At the BLYP level, BaCdMoWO8 (I-4) shows a volume of 15.8 Å³/atom.
At the DFT-PBEsol level, Ga2TeS (Ima2) shows a density of 5.305 g/cm³, a mean distance to the nearest neighbour of 2.585 Å, a lattice constant a of 6.202 Å, a lattice constant b of 7.740 Å, a lattice constant c of 7.801 Å and a mean distance from the Ga site to its first shell of neighbours of 3.079 Å.
According to DFT-PBEsol, CdCuO2 (P4/mmm) has a bulk modulus of 152 GPa.
According to DFT (LDA), GaAlPAs (P3m1) has a hole mass (harmonic mean over directions) of 0.207 m_e.
According to DFT-r2SCAN, Ge (Ia-3) (remark: without LO-TO splitting) has a top optical phonon of 250 cm-1. Measurements on Ge (diamond type, Fd-3m) find a highest zone-centre phonon of 301 cm⁻¹ (Raman scattering).
According to DFT-r2SCAN, TaMoW2 (Pmmm) has an energy of formation of -0.11 eV/atom.
According to PBEsol+D3(BJ), In3Cu5O4 (C2) (remark: doubtful: it includes the strain energy of another functional's geometry) has an energy of formation of -0.32 eV/atom.
According to DFT-r2SCAN, SbNbO4 (P-1) (at the lattice parameters of AsNbO4) has a mean distance to the nearest neighbour of 1.923 Å and a mean distance from the Sb site to its 3 nearest neighbours of 2.068 Å.
At the PW91 level, CdHgSSe (R3m) shows an energy of formation of -0.53 eV/atom.
According to PET-OMat-S (machine-learned potential), Hg2Sn2S3Te (Pmmm) has a lowest optical phonon at the zone centre (negative if imaginary) of -103.1 cm⁻¹.
At the DFT-PBE level, ferberite (iron tungstate) (FM) shows a volume of 11.3 Å³/atom. Experiment gives FeWO4 (P2/c) a volume of 11.26 Å³/atom (diffraction).
According to WC, thorium monosilicide (P63/mmc) (initialized in the wurtzite phase) (remark: doubtful: it includes the strain energy of another functional's geometry) has an energy relative to the Pnma structure of 602.8 meV/atom.
According to r2SCAN+D4, cubic perovskite lanthanum aluminate (+1.6% biaxial strain in (001), no Poisson relaxation) (remark: doubtful) has a hole mass (harmonic mean over directions) of 0.916 m_e.
At the DFT-PBE level, copper(I) telluride (C2/c) shows a volume of 25.0 Å³/atom.
At the PBE+U level, Gd3RuIr (P63/m) shows a volume of 24.6 Å³/atom.
According to DFT-r2SCAN, InGaN2 (P-6m2) (at the lattice parameters of InAlN2) has a mean distance to the nearest neighbour of 2.054 Å and a mean distance from the Ga site to its 5 nearest neighbours of 2.153 Å.